Computed values

Zr$_2$In (P6$_3$/mmc, #194) was studied in r2SCAN meta-GGA, where its bulk modulus equals 104 GPa.
Within r2SCAN meta-GGA, SrPdZn (Pnma, #62) is found to have a bulk modulus of 59 GPa.
Within r2SCAN meta-GGA, LaNiSiN (P4/nmm) is found to have a bulk modulus of 148 GPa.
Within r2SCAN meta-GGA, L21 Ru$_2$MnGe is found to have a bulk modulus of 237 GPa.
Within r2SCAN meta-GGA, V6Mo5Al (Immm) is found to have a bulk modulus of 221 GPa.
MgNbRh$_2$ (I4/mmm, #139) was studied in r2SCAN meta-GGA, where its bulk modulus equals 192 GPa.
Within r2SCAN+rVV10, Y$_4$Se$_2$S (R$\bar{3}$m, #166) is found to have a bulk modulus of 75 GPa.
Within r2SCAN meta-GGA, L10 PtZn is found to have a bulk modulus of 198 GPa.
LaZn$_2$Al$_4$ (Cmmm, #65) was studied in r2SCAN meta-GGA, where its bulk modulus equals 80 GPa.
Within r2SCAN+rVV10, C4H10CdCl4F6N2 (C2/c) is found to have a bulk modulus of 16 GPa.
Within r2SCAN meta-GGA, TiRuSi (Pnma, #62) is found to have a bulk modulus of 202 GPa.
Within r2SCAN meta-GGA, CaCuAgIn (F$\bar{4}$3m, #216) is found to have a bulk modulus of 65 GPa.
Within r2SCAN meta-GGA, PdPt9Ga2 (P4/mmm) is found to have a bulk modulus of 243 GPa.
NbV$_2$Mo$_3$ (P4/mmm, #123) was studied in r2SCAN meta-GGA, where its bulk modulus equals 232 GPa.
La$_8$Si$_5$As (I$\bar{4}$, #82) was studied in r2SCAN meta-GGA, where its bulk modulus equals 54 GPa.
BiCoS (P2$_1$3, #198) was studied in r2SCAN meta-GGA, where its bulk modulus equals 109 GPa.
SrCu$_2$(BO$_3$)$_2$ (I$\bar{4}$2m, #121) was studied in r2SCAN meta-GGA, where its bulk modulus equals 79 GPa.
Within r2SCAN meta-GGA, Ca$_2$Rh$_2$Sn (C2/c, #15) is found to have a bulk modulus of 75 GPa.
DyMn$_2$Ge$_2$ (I4/mmm, #139) was studied in r2SCAN meta-GGA, where its bulk modulus equals 86 GPa.
Zr$_4$GeAs$_7$ (Pm, #6) was studied in r2SCAN meta-GGA, where its bulk modulus equals 117 GPa.
Cs$_2$LiY(BH$_4$)$_6$ (Fm$\bar{3}$, #202) was studied in r2SCAN meta-GGA, where its bulk modulus equals 20 GPa.
calcite-type InBO$_3$ was studied in r2SCAN meta-GGA, where its bulk modulus equals 174 GPa. Experiment gives it a bulk modulus of 158 GPa (synchrotron powder XRD in a diamond anvil cell at room temperature).
Within r2SCAN+U, Co$_2$F$_5$ (Cc, #9) is found to have a bulk modulus of 61 GPa.
Sc4AgZn5 (P4/mmm) was studied in r2SCAN meta-GGA, where its bulk modulus equals 86 GPa.